First-principles data

Task: estimate the SCAN result for monoclinic SnAu2Ag4In5 (space group Cm, No. 8) (remark: doubtful: it includes the strain energy of another functional's geometry).
Answer: excess enthalpy over a mechanical mixture of Cm Au3Ag4In5 and Cm Sn3Ag4In5 32.43 meV/atom

Task: estimate the rVV10 result for a sheet of beta-MgCl2 (space group P-3m1) (3 layers).
Answer: ionisation energy 8.17 eV

Task: estimate the hybrid DFT (HSE06) result for rhombohedral ScAlN2(11-20) surface (space group R3m, No. 160) (8.2 Å film).
Answer: EA 1.96 eV

Task: estimate the PET-OMat-S (machine-learned potential) result for a substitutional Sb impurity at the Si site in monoclinic Pt4GeSi (space group C2/m, No. 12) (1 in 4).
Answer: ΔE_sub 1.76 eV

Q: What does DFT-PBEsol give for a substitutional Sb impurity at the S site (site 1 of 2) in trigonal Pt3S2Se4 (space group P3m1, No. 156) (1 in 8)?
A: The average DOS within approximately ±0.4 eV of the Fermi level is 0.229 states/eV per atom.

Task: estimate the DFT-PBE result for a neutral Si vacancy in tetragonal Ge2Si (space group I-4m2, No. 119) (30-atom cell).
Answer: average outward breathing displacement of the defect's nearest neighbours -0.276 Å and largest displacement of a host atom 0.323 Å

Task: estimate the DFT-PBE result for tetragonal strontium nickel tungstate (remark: not the ground state).
Answer: volume per atom 12.5 A^3/atom
Measurements on it find a volume of 12.22 Å³/atom (diffraction).

Task: estimate the DFT (r2SCAN) result for rock-salt sodium bromide (space group Fm-3m, No. 225).
Answer: CBM effective mass 0.33 m_0

Task: estimate the DFT-PBE result for the (111) surface of cubic BaCl2 (space group Fm-3m) (8.5 Å film).
Answer: γ_surf 0.17 J m⁻²

Q: What does DFT (r2SCAN) give for MgCdHf2Re4Fe4 (space group P1) (remark: doubtful: it includes the strain energy of another functional's geometry)?
A: The excess enthalpy over a mechanical mixture of Pm MgHfRe2Fe2 and Pm CdHfRe2Fe2 is -1.548 meV/atom.

Task: estimate the HSE06@PBE result for B1 magnesium oxide(001) surface (4.2 Å film).
Answer: computed Eg^dir 4.976 eV
As measured, bulk MgO (magnesia, Fm-3m) has a band gap of 7.8 eV.

Task: estimate the DFT-PBE result for the (001) surface of perovskite BaZrS3 (space group Pnma) (3.5 Å film).
Answer: EA 3.87 eV